Q: What does PET-OMat-S (machine-learned potential) give for SnInAg10 (C2/m) (+3% (001) biaxial strain) (remark: without LO-TO splitting)?
A: The top optical phonon is 148 cm⁻¹.

Task: estimate the PBEsol result for Sc2S (P-3m1) (remark: without LO-TO splitting).
Answer: top optical phonon 349 cm⁻¹

Q: What does PBEsol give for In2BNP2 (Cm) (-0.75% uniaxial strain along [001]) (remark: without LO-TO splitting)?
A: The top optical phonon is 937 cm⁻¹.

Q: What does MACE-MPA-0 (machine-learned potential) give for LuWO4 (P2/c) (+2.4% biaxial strain in the (010) plane) (remark: without LO-TO splitting)?
A: The top optical phonon is 683 cm⁻¹.

Task: estimate the PBEsol result for CdMg5S6 (C2/m) (remark: without LO-TO splitting).
Answer: top optical phonon 333 cm⁻¹

Task: estimate the HSE06 result for InGa2Te2 (R3m) (remark: without LO-TO splitting).
Answer: top optical phonon 150 cm⁻¹

Q: What does r2SCAN give for MoBaO4 (Cmcm) (remark: without LO-TO splitting)?
A: The top optical phonon is 917 cm⁻¹.
In the lab, MoBaO4 (I41/a) shows a highest zone-centre phonon of 892 cm⁻¹ (spontaneous Raman).

Task: estimate the PET-OMat-S (machine-learned potential) result for ThNa2As2 (P-3m1) (+2.4% (11-20) biaxial strain) (remark: without LO-TO splitting).
Answer: top optical phonon 183 cm⁻¹